DFT results

Ir₂Ag₅ (C2/m) / HSE06 hybrid DFT / volume per atom: 16.7 Å³ per atom
W (Ibam) / HSE06 hybrid DFT / volume per atom: 16.2 Å³ per atom [measured: W (Im-3m): volume = 15.85 Å³/atom (diffraction)]
Mn₂Fe₃ (Fmmm), under 12 GPa pressure / GGA-PBEsol / volume per atom: 10.3 Å³ per atom
SrAg₅ (F4̄3m), under 2 GPa pressure / r2SCAN+D3(BJ)+SOC / volume per atom: 19.8 Å³ per atom [measured: SrAg5 (P6/mmm) at ambient pressure: volume = 21.47 Å³/atom (diffraction)]
Mg₃Pd₆Ag₂Au (C2/m), under biaxial strain of +1.6% in the (001) plane / EAM (force field) (remark: doubtful: it relaxed to a cell whose proportions differ from the given one's by over 8%) / volume per atom: 16.9 Å³ per atom
PbZnTe2 (P-4m2) / WC / volume per atom: 36.8 Å³ per atom
Li₇P (Fm3̄m) / PET-MAD-S 1.6 (machine-learned potential) / volume per atom: 16.9 Å³ per atom
Ag₂Pb₂Se₃ (C2/m) / PET-OMat-S (machine-learned potential) / volume per atom: 29.0 Å³ per atom
Li₂AcAlSe₃S (Cm) / HSE06 hybrid DFT / volume per atom: 23.0 Å³ per atom
antiperovskite Co₃CuN / r2SCAN meta-GGA / volume per atom: 10.3 Å³ per atom
Al2Cl2IBr3 (P1) / vdW-DF3-opt1 / volume per atom: 27.0 Å³ per atom
HfGeO₄ (P4̄2₁m) / r2SCAN meta-GGA / volume per atom: 10.9 Å³ per atom [measured: HfGeO4 (I41/a): volume = 10.34 Å³/atom (diffraction)]